First-principles data

## MgSn3Si2Te8 (R-3m)
r²SCAN+rVV10 results
formation energy: -0.17 eV/atom

## ordered Hf0.5Ti0.5Ga2 (I-4m2)
r2SCAN results
formation energy: -0.49 eV/atom

## Mg3Sc(AsO4)(SO4)3 (P-4m2)
a hybrid's calculation of manganese's light (HSE06 ΔSCF on r²SCAN+U's structure, scaled to measurement) results
energy of Mn²⁺'s emission: 2.58 eV

## Hf9ZrInGa3C6Sb (P3m1)
r2SCAN results
flatness of the equilibrium shape: 1.69
share of the equilibrium shape on its main form of face: 47 %
mean surface energy of the equilibrium shape: 1.43 J/m²
formation energy of a 5 nm particle: -0.634 eV per atom
sphericity of the equilibrium shape: 0.82